Calculated properties

Crystal & Space group & Case & experiment & Theory & Result \\
\hline
Na-In compound NaIn3 & Pm-3m, cubic & - & - & vdW-DF-cx & cell volume per atom 25.2 A^3/atom \\
erbium cobalt germanide ErCoGe3 & Cmmm, orthorhombic & - & - & PBE & cell volume per atom 18.0 A^3/atom \\
FeCd2ClBr5 & P3m1, trigonal & -2.25% biaxial strain in (0001), no Poisson relaxation & - & rVV10 & net magnetic moment μ 0.44 μB/atom \\
GeSn3O4 & P4mm, tetragonal & - & - & PBE0 & calculated min. direct gap 2.835 eV \\
CdZnO2 & P3m1 & - & - & rSCAN & calculated band-gap energy 0.41 eV \\
Mn2AsCl & P4mm, tetragonal & - & - & HSEsol & largest local spin magnetic moment μ_spin 4.164 Bohr magnetons \\
YLuSbBi & R3m, rhombohedral & same cell size and shape as YLuAsBi & - & WC & calculated band-gap energy 0.00 eV \\
Mg-Li-Sn compound MgLiSn & F-43m, cubic & +2% strain applied along the [111] axis & - & PBE & electronic density of states near the Fermi level (within about 0.2 eV) 0.433 states/eV per atom; ⟨v_F⟩ 8.279 10⁵ m/s \\
PbSiCSn & P3m1, trigonal & pressurized to 8 GPa & - & rev-vdW-DF2 & cell volume per atom 18.5 A^3/atom \\
α-germanium nitride & - & -2.25% strain applied along the [1-100] axis & - & PBEsol & electron band mass 0.26 m0 \\
AlB3P4 & P-43m & +4.5% uniaxial strain along [111] & - & MACE-MPA-0 (machine-learned potential) & strain energy E_s 14.63 meV/atom; σ_uniaxial (tensile > 0) 7.617 GPa \\
magnesium zinc oxide MgZn5O6 & P31m, trigonal & -2.25% (0001) biaxial strain & - & rigid-ion Morse (force field) & strain energy E_s 7.207 meV/atom; mean in-plane stress (negative in compression) -4.545 GPa \\
lithium tantalum niobium oxide Li2TaNbO6 & C2/m, monoclinic & +2.4% strain applied along the [100] axis & - & PBEsol & maximum first-shell bond length around niobium 2.035 Å; average Poisson strain -0.442 % \\
Al4SbAs3 & P-43m, cubic & +0.75% (001) biaxial strain & - & LDA+SOC & strain energy E_s 0.849 meV/atom; mean in-plane stress (negative in compression) 0.756 GPa \\
PtAs2 (platinum diarsenide) & P-3m1, trigonal & - & - & PBE+D3(BJ) & electronic density of states near the Fermi level (within about 0.2 eV) 0.412 states/eV per atom; ⟨v_F⟩ 10.44 10⁵ m/s \\
K2NbVO6 & P4/mmm & - & - & PBE+U & cell volume per atom 12.5 A^3/atom \\
Zn6SSe5 & P3m1 & - & - & PBEsol & cell volume per atom 21.8 A^3/atom \\
C15 Cu2Mg & - & - & volume 14.42 Å³/atom (diffraction) & r2SCAN & cell volume per atom 14.0 A^3/atom \\
GaBP2 & P3m1, trigonal & - & - & PET-MAD-S 1.6 (machine-learned potential) & Hill shear modulus 80.72 GPa; VRH-averaged elastic modulus E 195.3 GPa; C11 212.9 GPa; C12 56.65 GPa; C13 43.40 GPa; C33 305.9 GPa \\
MgCdTe2 & I-42d & - & - & PBEsol & cell volume per atom 33.7 A^3/atom \\
Sc2CN & R-3m, rhombohedral & - & - & PET-OMat-S (machine-learned potential) & heat of formation -1.06 eV/atom \\
B2 TiCo & - & - & - & PBE & ⟨v_F⟩ 3.367 10⁵ m/s; largest local spin magnetic moment μ_spin 0.908 Bohr magnetons \\
ZrO2 (zirconia) & Pca21, orthorhombic & -2.4% strain applied along the [100] axis & - & LDA & strain energy E_s 6.676 meV/atom; σ_uniaxial (tensile > 0) -7.938 GPa \\
gold lead oxide AuPbO2 & P63/mmc, hexagonal & -0.8% strain applied along the [0001] axis & - & PBE & calculated band-gap energy 0.00 eV \\